First-principles data

| formula | space group | system | method | remark | result | measured |
|---|---|---|---|---|---|---|
| Zn7S4Se3 | R3m, No. 160 | R3m ordering, 43% unlike pairs | PBEsol | - | volumetric mass density 4.765 g cm⁻³; ⟨d_NN⟩ 2.341 Å; cell length a 3.868 Å; c-axis lattice parameter 66.39 Å | - |
| anhydrite (calcium sulfate) | Cmcm, No. 63 | -2.4% biaxial strain parallel to (001), zero out-of-plane strain | PBEsol | - | harmonic average of the effective mass of holes over crystal directions 3.116 m₀; energy relative to the unstrained structure 9.810 meV per atom; average in-plane stress (σ_xx + σ_yy)/2 (tensile > 0) -4.954 GPa | - |
| LaScO3 (lanthanum scandate) | P-3m1, No. 164 | - | r2SCAN | - | harmonic average of the effective mass of holes over crystal directions 3.598 m₀ | - |
| TiAuAg2 | P4/mmm, No. 123 | - | PBE | - | near-Fermi-level density of states (DOS, window half-width ≈ 0.2 eV) 0.699 states/eV per atom; avg. Fermi velocity v_F 3.157 10⁵ m/s; spin polarization near the Fermi level 24.13 %; maximum site-projected spin moment 0.745 Bohr magnetons | - |
| Cd2Zn3O5 | I-4m2 | - | PET-OMat-S (machine-learned potential) | - | V/N 14 Å^3/atom | - |
| 1T-SnSSe | - | (0001) biaxial strain, ε = -0.75% | LDA | - | m_e* 0.28 m₀ | - |
| Ga2Al2N3P | Pm, No. 6 | - | WC | doubtful: it includes the strain energy of another functional's geometry | ΔH_f -0.7 eV/atom | - |
| Co2NiAg2CuAl6 | Pmm2, No. 25 | - | MACE-MPA-0 (machine-learned potential) | - | V/N 14 Å^3/atom | - |
| Ag6ZnIn | P4/mmm, No. 123 | - | PBEsol | - | calculated band gap E_g 0.0 eV | - |
| Sn3SSeTe | Cm, No. 8 | - | PBE | - | average distance from the Sn site to the atoms in its nearest-neighbour shell 2.986 Å | - |
| Hf2ZrWN4 | Cmmm | - | PET-OMat-S (machine-learned potential) | - | softest optical mode frequency at q = 0 (negative if unstable) -106.2 cm^-1 | - |
| h-boron nitride | P63/mmc, No. 194 | (0001) biaxial strain, ε = -3% | HSE06@PBE | - | calculated E_g^dir 5.118 eV | BN (hexagonal (layered), P63/mmc): smallest direct gap 6.42 eV (film, 300 K, photocurrent excitation spectroscopy) |
| ordered Hf0.8Zr0.2Se2 | - | two-dimensional crystal | HSEsol | - | calculated band gap E_g 1.3 eV | - |
| HfTa2W4N7 | C2/m, No. 12 | - | r2SCAN | - | V/N 11 Å^3/atom | - |
| In2GaAlO6 | P-6m2, No. 187 | - | PBEsol | - | Debye temperature Θ_D from the average sound velocity 543.2 K | - |
| GeTe (germanium telluride) | - | two-dimensional crystal, +1.5% equibiaxial in-plane strain | RPBE | - | harmonic average of the effective mass of holes over crystal directions 0.302 m₀; energy relative to the unstrained structure 2.101 meV per atom; mean in-plane stress (σ_xx + σ_yy)/2 (negative in compression) 0.536 N/m | - |
| SnSi5 | C2/m, No. 12 | - | GFN1-xTB (tight binding) | - | Debye temperature Θ_D from the average sound velocity 405.6 K | - |
| Fe7W | Im-3m | - | PBEsol | - | volumetric mass density 10.41 g cm⁻³; ⟨d_NN⟩ 2.460 Å; cell length a 5.682 Å; average distance from the W site to its 8 nearest neighbors 2.460 Å | - |
| Ta2NbSi6 | C222, No. 21 | (001) biaxial strain, ε = -1% | PET-OMat-S (machine-learned potential) | - | V/N 15 Å^3/atom | - |
| Fe2Pt3Ni3 | Cmmm, No. 65 | uniaxial [010] strain of -3% | PBE | - | magnetic moment per atom 1.2 μB/atom | - |
| VNbO4 | Pmma, No. 51 | - | PBE | - | ΔH_f -2.4 eV/atom | - |
| Cd3ZnBr8 | - | sheet | LDA | - | E_vac − E_CBM 3.9 eV | - |
| In4PO4Cl | C2/m, No. 12 | - | PBE | - | volumetric mass density 5.306 g cm⁻³; ⟨d_NN⟩ 2.260 Å; cell length a 12.76 Å; b-axis lattice constant 3.645 Å; c-axis lattice parameter 8.388 Å; angle between the a and c axes of the conventional cell 108.9 degrees | - |
| Cs2LiIrC6N6 | Fm-3m, No. 225 | (001) biaxial strain, ε = +3.6% | PBEsol | - | m_e* 0.59 m₀ | - |